First-principles data

- AsNiSc2 [No. 38]: r2SCAN+rVV10 (remark: doubtful: it includes the strain energy of another functional's geometry) energy of formation -1.02 eV/atom
- Ca3Pb2SnTe6 [No. 12]: r²SCAN energy of formation -1.17 eV/atom
- CoPdSi [No. 216]: RPA@r2SCAN energy of formation -0.27 eV/atom
- AlB4P4Sb [I-4]: PET-OMat-S (machine-learned potential) energy of formation -0.18 eV/atom
- O2Te [No. 26]: r2SCAN+D3(BJ) energy of formation -1.06 eV/atom; vs observed: O2Te (P43212): formation enthalpy -322.7 kJ/mol, or -1.115 eV/atom (298.15 K)
- As2CsK2RbZn [No. 160]: LDA energy of formation -0.44 eV/atom
- AgHfInPd [No. 216]: rMS-RPBEl energy of formation -0.44 eV/atom
- Au3Hf2Mg [No. 123]: SevenNet-l3i5 (machine-learned potential) energy of formation -0.53 eV/atom
- Fe3NiZr8 [No. 89]: GGA-PBEsol energy of formation -0.21 eV/atom
- Cu3O5Sr2 [No. 65]: r2SCAN+rVV10 energy of formation -1.72 eV/atom
- S2TeZn3 [No. 119]: PET-OMat-S (machine-learned potential) energy of formation -0.65 eV/atom
- AsLi3O4 [No. 121]: optB86b-vdW energy of formation -2.06 eV/atom; vs observed: AsLi3O4 (orthorhombic, Pmn21): formation enthalpy -1623.4 kJ/mol, or -2.1032 eV/atom (298 K)